Simulation summary

| formula | symmetry | system | observed | functional | remark | result |
|---|---|---|---|---|---|---|
| NbAl | Fd$\bar{3}$m | at the lattice parameters of WAl | - | r2SCAN | doubtful: two programs disagree under PBEsol | bulk resistivity at room temperature 16.9 μΩ·cm |
| Sr$_3$BPO$_3$ | P6$_3$/mmc | - | - | r2SCAN | - | calculated minimum direct band gap 2.693 eV |
| Ta$_6$O | C2/m | under biaxial strain of -2.4% in the (001) plane | - | SevenNet-0 (machine-learned potential) | without LO-TO splitting | ω$_{max}$(Γ) 322 1/cm |
| SrZn$_2$F$_6$ | C2/m | under biaxial strain of -2.4% in the (001) plane | - | r2SCAN | - | calculated minimum direct band gap 5.534 eV |
| K2Te5 | C2/m | - | - | SCAN | doubtful: it includes the strain energy of another functional's geometry | ΔH$_f$ -0.62 eV/atom |
| COSe | R3m | at the lattice parameters of COS | - | rev-vdW-DF2 | without LO-TO splitting | ω$_{max}$(Γ) 1950 1/cm |
| K2GaCl5 | I4mm | - | - | r2SCAN | - | conduction-band effective mass 0.64 m₀ |
| HfTiZn4 | Pmmm | - | - | PBEsol | - | aggregate compressional wave velocity V$_P$ 4.948 km/s; transverse acoustic velocity v$_T$ in polycrystalline form 2.859 km/s; Θ$_D$ (elastic) 379.5 K |
| CoV | Pm-3m | - | - | WC | - | net magnetization 0.93 μ_B/atom |
| TiNb$_2$Al$_9$ | Fmmm | at a pressure of 2.5 GPa | - | LDA (VWN) | - | near-Fermi-level density of states (DOS, window half-width ≈ 0.4 eV) 0.284 states/eV per atom |
| Y$_2$PtCuAl$_4$ | Amm2 | - | - | PBEsol | without LO-TO splitting | ω$_{max}$(Γ) 372 1/cm |
| Cs$_4$KClI$_4$ | Immm | - | - | SCAN+rVV10 | doubtful: it includes the strain energy of another functional's geometry | ΔH$_f$ -1.95 eV/atom |
| RbPbIrH$_6$ | F$\bar{4}$3m | - | - | r2SCAN+rVV10 | - | ΔH$_f$ -0.17 eV/atom |
| fluorite-type LaH$_2$ | Fm$\bar{3}$m | - | volume = 15.00 Å³/atom (diffraction) | LDA | - | volume 14.3 Å³ per atom |
| LaTe$_2$ | C2/m | - | LaTe2 (P4/nmm): volume = 31.74 Å³/atom (diffraction) | MACE-MPA-0 (machine-learned potential) | - | volume 36.7 Å³ per atom |
| MnZn$_5$ | Cmmm | - | - | HSE06 | - | calculated bandgap energy 0.00 eV |
| HgGa2Se4 | P-42m | - | - | LDA | without LO-TO splitting | ω$_{max}$(Γ) 267 1/cm |
| ScTiFe$_4$ | F$\bar{4}$3m | - | - | PBEsol | doubtful | volume 12.8 Å³ per atom |
| CoFeSb | P4/nmm | - | - | PBEsol | without LO-TO splitting | ω$_{max}$(Γ) 252 1/cm |
| zinc-blende CdSe | F-43m | - | zone-centre TO phonon = 169 cm⁻¹ (zincblende, 300 K) | bond-order (force field) | without LO-TO splitting | ω$_{max}$(Γ) 226 1/cm |
| Ag$_{2}$BeGeTe$_{3}$Se | P1 | -1.5% equibiaxial strain in (001) | - | HSE06 | without LO-TO splitting | ω$_{max}$(Γ) 470 1/cm |
| Ta$_5$Nb$_3$AlGaGe$_2$ | P1 | - | - | PBEsol | - | ΔH$_f$ -0.32 eV/atom |
| YScAg$_4$ | C2/m | - | - | SG4 | - | near-Fermi-level density of states (DOS, window half-width ≈ 0.2 eV) 0.406 states/eV per atom |
| WGe$_2$ | I4/mmm | - | - | HSE06 | - | ΔH$_f$ 0.05 eV/atom |
| TiNb$_3$C$_3$ | R3m | - | - | HSE06 | - | ΔH$_f$ -0.72 eV/atom |
| Pt2AgAu | P2/m | -1% biaxial strain in the (001) plane | - | PET-MAD-S 1.6 (machine-learned potential) | - | volume 16.0 Å³ per atom |
| Y$_2$ScInN$_4$ | Cmmm | under uniaxial strain of -3% in the [010] direction, other dimensions fixed | - | r2SCAN | - | softest optical mode frequency at q = 0 (negative if unstable) 99.00 1/cm |
| Nb$_4$GaSiN$_2$ | P$\bar{6}$m2 | - | - | HSE12 | - | calculated bandgap energy 0.00 eV |
| CrO | P42/mmc | - | - | WC | not the ground state | near-Fermi-level density of states (DOS, window half-width ≈ 0.2 eV) 0.498 states/eV per atom; mean Fermi speed 3.044 10⁵ m/s; spin polarisation of the electronic states near the Fermi level 34.26 %; largest local magnetic moment (spin contribution) 3.083 μ_B |
| SrNi$_2$B$_2$N | I4/mmm | - | - | PBEsol | - | volume 11.0 Å³ per atom |
| TiTaNbC$_3$ | Imm2 | - | - | PBEsol | doubtful: it relaxed to a cell whose proportions differ from the given one's by over 8% | volume 10.6 Å³ per atom |
| IrPt$_3$ | I4/mmm | - | - | r2SCAN | - | near-Fermi-level density of states (DOS, window half-width ≈ 0.2 eV) 1.480 states/eV per atom; mean Fermi speed 3.606 10⁵ m/s; polarization-averaged intraband plasma energy 6.724 eV; in-plane Drude plasma frequency 7.230 eV; intraband plasma energy for polarisation parallel to the c axis 5.577 eV; directionally averaged resistivity–mean free path product 4.997 10⁻¹⁶ Ω m² |